DFT results

compound & space group & system & theory & remark & result & experiment \\
\hline
BiSe & No. 194 & - & PBE+D3(BJ) & - & V/N 27 A^3/atom & BiSe (Fm-3m): volume = 26.87 Å³/atom (diffraction) \\
O3-NaTiO$_2$ & - & - & MACE-MPA-0 (machine-learned potential) & without LO-TO splitting & highest Γ-point phonon frequency 534 cm^-1 & - \\
ScCu$_2$InO$_4$ & No. 164 & (0001) plane strained biaxially by +1% & DFT-PBEsol & - & V/N 13 A^3/atom & - \\
K$_2$PdC$_2$ & No. 164 & (10$\bar{1}$0) plane strained biaxially by -0.75% & DFT-PBEsol & - & length of lattice vector c 5.185 Å; ρ$_{calc}$ 2.978 g cm⁻³; average distance from each atom to its closest neighbor 2.088 Å; d$_{min}$(C–first shell) 1.269 Å; longest C bond length in the first coordination shell 1.269 Å; strain component in the direction normal to (10$\bar{1}$0) 0.671 % & unstrained K2PdC2 (P-3m1): c = 5.282 Å (298 K, neutron powder diffraction) \\
In$_4$GaN$_2$As$_3$ & No. 160 & - & DFT-PBEsol & - & calculated band-gap energy 0.0 eV & - \\
Sc$_2$Co$_3$Al$_9$ & No. 63 & - & DFT-PBE & - & magnetic moment 0.0 μB per atom & - \\
ordered WTaS$_{0.5}$Se$_{3.5}$ & No. 156 & - & DFT (LDA) & - & formation energy -0.8 eV atom⁻¹ & - \\
CrSb$_3$Fe$_2$O$_9$ & No. 12 & - & PBE+U & - & formation energy -1.8 eV atom⁻¹ & - \\
CaO & - & at 6 GPa & GW (G₀W₀@PBE) & - & calculated E$_g$ (direct) 6.374 eV & CaO (NaCl type, Fm-3m) at ambient pressure: smallest direct gap = 6.88 eV (single crystal, 2 K, direct gap at X point) \\
CdZnSe2 & P3m1 & - & DFT-HSE06 & - & calculated E$_g$ (direct) 1.730 eV & CdZnSe2 (alloy, F-43m): band gap = 2.1 eV (experimental value quoted from Adachi's 2009 compilation) \\
double perovskite Cs2NaScCl6 & Fm-3m & - & DFT-PBEsol & - & electron effective mass m* 2.64 m₀ & - \\
ordered In$_{0.25}$Ga$_{0.75}$As & No. 156 & - & DFT-r2SCAN & - & arithmetic mean of the Voigt and Reuss shear moduli 40.27 GPa; Young's modulus E in the Hill approximation 100.6 GPa; c$_{11}$ 124.0 GPa; c$_{12}$ 42.59 GPa; c$_{13}$ 29.27 GPa & - \\
MoSiC$_2$ & No. 156 & (0001) plane strained biaxially by -0.75% & PET-OMat-S (machine-learned potential) & - & E$_{strain}$ 1.549 meV per atom; mean biaxial stress (tension positive) -2.888 GPa & - \\
CsMgF$_3$ & No. 221 & - & DFT-PBEsol & - & V/N 15 A^3/atom & - \\
hexagonal CdS & - & wurtzite starting geometry & revPBE+D3(BJ) & doubtful: it includes the strain energy of another functional's geometry & total energy with respect to the P63mc structure -1.09 meV per atom & - \\
GaWN$_2$ & No. 194 & - & DFT-PBEsol & - & ρ$_{calc}$ 11.08 g cm⁻³; average distance from each atom to its closest neighbor 2.167 Å; a-axis lattice constant 2.893 Å; length of lattice vector c 11.64 Å; average distance from the Ga site to its 6 nearest neighbors 2.323 Å & - \\